DFT results

MgZr$_7$O$_{15}$ (space group P$\bar{1}$), (11$\bar{3}$) facet by DFT (r2SCAN) → surface energy 1.0 J/m2
Sn$_2$GeAs$_2$ (space group R$\bar{3}$m) by optB86b-vdW → V/N 24 Å³ per atom
CdZnGeSe4 (space group I-4) by DFT (r2SCAN) → shear modulus of elasticity 17 GPa, Young's modulus E 45 GPa
Cu2ZnTiTe4 (space group P-42m, No. 111), temperature: 300 by Boltzmann equation in PET-MAD, on a structure that the potential relaxed and DFT didn't → average phonon thermal conductivity at 300 K from Boltzmann transport with an ML potential 2.80 W/m-K, lattice thermal conductivity (LTC) along the highest-LTC direction, MLFF-based BTE, 300 K 3.79 W/m-K, κ$_L$ along the lowest-κ direction at 300 K (MLIP, BTE) 0.81 W/m-K, lattice thermal conductivity anisotropy ratio κ$_{max}$/κ$_{min}$ at 300 K (BTE, machine-learned potential) 4.66, average lattice thermal conductivity without isotope scattering at 300 K from the Boltzmann transport equation with a machine-learned interatomic potential 2.83 W/m-K, average phonon broadening relative to mode frequency at 300 K from the BTE with a machine-learning force field 2.42 %
MgGa$_2$SiAs$_4$ (space group P222$_1$) by r²SCAN+rVV10 → V/N 23 Å³ per atom
ZnAlAsSe (space group P3m1) by r²SCAN+rVV10 → formation energy per atom -0.7 eV per atom
GeSbSe$_2$F (space group C2/m) by HSE06+D3 → computed energy band gap 1.3 eV
Cu$_2$CdSiS$_4$ (space group Pc) by hybrid DFT (HSE06) → formation energy per atom -0.7 eV per atom
MgSnVO$_3$F$_3$ (space group P2$_1$/c) by DFT (r2SCAN) → theoretical density 4.85 g/cm3, formation energy with respect to competing phases 20 meV/atom, cohesive energy per atom 5.18 eV per atom
Ta$_6$O (space group Fddd) by DFT (r2SCAN) → shear modulus of elasticity 84 GPa, Young's modulus E 225 GPa
CsI$_2$Cl$_5$ (space group P2$_1$) by r²SCAN+rVV10 → shear modulus of elasticity 3.1 GPa, Young's modulus E 8.4 GPa
Hf$_6$CN (space group P$\bar{3}$1c) by DFT (r2SCAN) → formation energy per atom -0.8 eV per atom
Ca$_2$Mg(CO$_3$)$_3$ (space group Cc) by DFT (r2SCAN) → formation energy per atom -2.3 eV per atom
MgTiSb2O8 (space group Immm, No. 71), temperature: 300, grain: 20 by Boltzmann equation in the hybrid HSE06 → orientationally averaged κ$_{ph}$ at T = 300 K from the BTE with HSE06 force constants 21.68 W/m-K, smallest principal value of the HSE06 BTE lattice thermal conductivity tensor at 300 K 14.81 W/m-K, ratio of maximum to minimum directional lattice thermal conductivity at 300 K from the Boltzmann transport equation with HSE06 1.80, mode-averaged relative phonon linewidth ⟨Γ/ω⟩ (HSE06 + BTE, 300 K) 1.21 %, off-diagonal fraction κ$_{OD}$/κ$_L$ at 300 K from phonon Boltzmann transport at the HSE06 level 2.21 %, average lattice thermal conductivity at 300 K for a grain size of 20 nm (HSE06) 6.5 W/m-K
Rb$_2$ZnAlAs$_2$Br (space group Cmme) by DFT (r2SCAN) → formation energy per atom -1.0 eV per atom
AgScV$_2$Te$_4$ (space group P2$_1$/m), temperature: 300, mass of: Sc, mass: 175.0 by Boltzmann equation in r²SCAN, with Sc's mass set to 175 (remark: without scattering by spins) → b-axis lattice thermal conductivity at 300 K (BTE, r2SCAN) with the atomic mass of one element changed 0.91 W/m-K, lattice thermal conductivity along the c axis at 300 K (BTE, r2SCAN, one element's mass modified) 0.53 W/m-K
Ti$_2$Co$_2$Ir$_2$BeZn (space group R$\bar{3}$m) by DFT (r2SCAN) → theoretical density 11.07 g/cm3, formation energy with respect to competing phases 35 meV/atom, cohesive energy per atom 5.32 eV per atom, density of states at the Fermi energy 0.20 per eV per atom
LuN (space group Fm$\bar{3}$m) by hybrid DFT (HSE06) → computed min. direct gap 1.58 eV; vs experiment: smallest direct gap 1.55 eV (optical absorption edge)
lithium aluminum selenide (LiAlSe2) (space group I-42d, #122) by r²SCAN+rVV10 → theoretical density 3.48 g/cm3, formation energy with respect to competing phases -92 meV/atom, cohesive energy per atom 3.94 eV per atom
(ClF2)(PF6) (space group Pcca), (001) surface by r²SCAN+rVV10 → surface energy 0.2 J/m2
BaLaAlGeO$_6$ (space group F$\bar{4}$3m), temperature: 300 by DFT (r2SCAN) → r2SCAN-BTE phonon thermal conductivity at 300 K, maximised over all directions 3.53 W/m-K, Tr(κ$_L$)/3 of the isotopically pure material at 300 K (BTE, r2SCAN functional) 3.54 W/m-K, four-phonon contribution to the total scattering rate of heat-carrying phonons at 300 K (BTE, r2SCAN) 20.1 %, Λ$_{50}$ at 300 K (phonon BTE, r2SCAN) 4.8 nm, a-axis lattice thermal conductivity at 300 K (r2SCAN, phonon BTE) 3.53 W/m-K, phonon thermal conductivity along b at 300 K from r²SCAN Boltzmann transport calculations 3.53 W/m-K
KBa$_2$CrNbReO$_9$ (space group P6$_3$/mmc) by DFT (r2SCAN) → formation energy per atom -2.6 eV per atom
Ca$_2$TeBr$_2$ (space group P$\bar{3}$m1) by HSE06+D3 → total magnetic moment per atom 0.0 μB/atom
BaZrSb$_2$O$_6$ (space group P$\bar{3}$m1) by r²SCANh → computed energy band gap 3.5 eV
MgGe$_4$Se$_2$ (space group R$\bar{3}$m), wavelength: 850, thickness: 1500, diameter: 30, bias: 3, gap: HSE06, bands: hse06 by AMSET (on HSE06's bands) → electron drift mobility in the photodiode 1227.3 cm² V⁻¹ s⁻¹, hole mobility in the photodiode 924.7 cm² V⁻¹ s⁻¹
Tb$_6$IrSe$_5$ (space group C2/m), (10$\bar{1}$) facet by DFT (r2SCAN) → WF 3.0 eV
Sr$_2$HgSn (space group Fm$\bar{3}$m), temperature: 600, bands: hse06, carriers: electrons, doping: 19 by strained cells' levels (r²SCAN, without spin-orbit coupling) → electron deformation potential 1.7 eV
Na$_8$Li(CN$_2$)$_3$(N$_3$)$_3$ (space group R3m), (01$\bar{1}$2) facet by DFT (r2SCAN) (remark: may be polar) → surface energy 0.6 J/m2
C15 Laves phase BaPd2 (space group Fd-3m) by r²SCAN+rVV10 → formation energy per atom -0.7 eV per atom
Al$_8$Ti$_3$N$_{12}$ (space group Cm) by DFT (r2SCAN) → formation energy per atom -1.5 eV per atom
HfZrCl8 (space group C2) by hybrid DFT (HSE06) → computed min. direct gap 4.47 eV, computed energy gap including spin-orbit interaction 4.35 eV
Sr$_2$NbVO$_6$ (space group I4/m) by r²SCAN+U → theoretical density 5.54 g/cm3, formation energy with respect to competing phases -67 meV/atom